First-principles data

orthorhombic PdNiGe2 in Pmc2_1, No. 26, -2.25% uniaxial strain along [010], other dimensions held by DFT (PBEsol) → mean nearest-neighbour (NN) spacing 2.380 Å, minimum first-shell distance around Ge 2.355 Å, distance from Ge to its farthest first-shell neighbor 2.859 Å
rhombohedral Sb in R-3m by PET-OMat-S (machine-learned potential) → cell volume per atom 32.0 Å^3/atom [expt.: volume = 30.20 Å³/atom (diffraction)]
orthorhombic FeNiB2 in Imma, No. 74 by DFT (PBEsol) → D_calc 7.290 g/cc, mean nearest-neighbour (NN) spacing 1.934 Å
trigonal HfSnSi2O8 in P3, No. 143, at 4 GPa by r2SCAN meta-GGA → CBM effective mass 0.85 mₑ
TiCuSn in P63mc, +3% shear strain between [1-100] and [11-20] by DFT (PBEsol) → electronic density of states near the Fermi level (within about 0.2 eV) 0.526 states/eV per atom, strain energy 2.756 meV atom⁻¹, shear stress 1.793 GPa
hexagonal BAs in P-6m2, No. 187 by HSE06@PBE → theoretical lowest direct band-gap energy E_dir 1.092 eV [expt.: BAs (F-43m): smallest direct gap = 4.12 eV (298 K, ellipsometry)]
tetragonal AgIn2Bi in P4/mmm, No. 123 by PET-OMat-S (machine-learned potential) (remark: without LO-TO splitting) → highest optical phonon frequency at Γ 86 cm-1
cubic Cs2PdF6 in Fm-3m, No. 225 by DFT (PBEsol) → E_f -2.15 eV atom⁻¹
Pb3SSe2 in P-3m1 by PET-MAD-S 1.6 (machine-learned potential) → cell volume per atom 28.6 Å^3/atom
CoNi3Si4 in Pm, +1.5% biaxial strain in the (010) plane by DFT (PBEsol) → theoretical band-gap energy 0.00 eV
hexagonal AgCl in P6_3/mmc, No. 194 by r2SCAN meta-GGA → theoretical band-gap energy 1.81 eV [expt.: AgCl (Fm-3m): band gap = 3.0 eV]
trigonal InGa5As2Sb4 in P3m1, No. 156 by PET-MAD-S 1.6 (machine-learned potential) → cell volume per atom 27.8 Å^3/atom
orthorhombic LaBi2 in Cmce, No. 64 by PET-OMat-S (machine-learned potential) (remark: without LO-TO splitting) → highest optical phonon frequency at Γ 124 cm-1
tetragonal ordered Ca0.5Sr0.5ZrO3 in P4/mmm, No. 123 by DFT (PBE) → E_f -3.21 eV atom⁻¹
Ti3C2Ge MAX phase, -1% uniaxial strain along [1-100] by DFT (PBEsol) → electronic density of states near the Fermi level (within about 0.4 eV) 0.306 states/eV per atom, strain energy 1.543 meV atom⁻¹, uniaxial normal stress (compression negative) -3.435 GPa
orthorhombic BaPb in Cmcm, No. 63, -1.6% biaxial strain in the (001) plane by DFT (PBEsol) → cell length a 5.223 Å, lattice constant b 12.47 Å, lattice parameter c 4.845 Å, D_calc 7.253 g/cc, mean nearest-neighbour (NN) spacing 3.351 Å, minimum first-shell distance around Pb 3.112 Å [expt.: BaPb (Cmcm): a = 5.29, b = 12.6, c = 4.78 Å (on the paper's own axes)]
rhombohedral CdMnTi2O6 in R3, No. 146 by r2SCAN meta-GGA (remark: doubtful) → orientationally averaged effective hole mass (harmonic average) 4.118 mₑ
monoclinic HfTaC2 in C2/m, No. 12, C2/m order by DFT (PBEsol) (remark: doubtful: it includes the strain energy of another functional's geometry) → ΔE vs. Cm order 3.598 meV atom⁻¹
cubic TiF in Fm-3m, No. 225, at 10 GPa by DFT-LDA → electronic density of states near the Fermi level (within about 0.2 eV) 1.003 states/eV per atom, enthalpy relative to the P42/mmc phase 431.9 meV atom⁻¹
magnesioferrite (MgFe2O4) by DFT-LDA (remark: not the ground state) → electronic density of states near the Fermi level (within about 0.4 eV) 0.485 states/eV per atom, spin polarisation near the Fermi level 1.89 %, largest on-site spin moment 4.080 μ_B [expt.: ordered moment = 2.48 μB (spinel, for Fe, Fe3+ on octahedral B site, 14 mol% Mg on A sites, neutron diffraction)]
cristobalite-type BPO4 in I-4 by HSE06 hybrid DFT → theoretical band-gap energy 9.45 eV
hexagonal CdSc2PbO6 in P-6m2, No. 187, on the lattice of ZnSc2PbO6 by HSEsol → theoretical lowest direct band-gap energy E_dir 0.700 eV
monoclinic GaAlO3 in Cc, No. 9 by BLYP → cell volume per atom 13.6 Å^3/atom
orthorhombic NiFe in Pmmn, No. 59, -1% biaxial strain in the (001) plane by DFT (PBEsol) → electronic density of states near the Fermi level (within about 0.2 eV) 0.876 states/eV per atom, mean Fermi velocity ⟨vF⟩ 2.834 10⁵ m/s, spin polarisation near the Fermi level -45.76 %, largest on-site spin moment 2.475 μ_B, strain energy 2.612 meV atom⁻¹, average in-plane normal stress (+ tensile, − compressive) -3.669 GPa [expt.: unstrained Fe0.5Ni0.5 (alloy, Fm-3m): ordered moment = 2.54 μB (single crystal, for Fe, 300 K, disordered, neutron scattering)]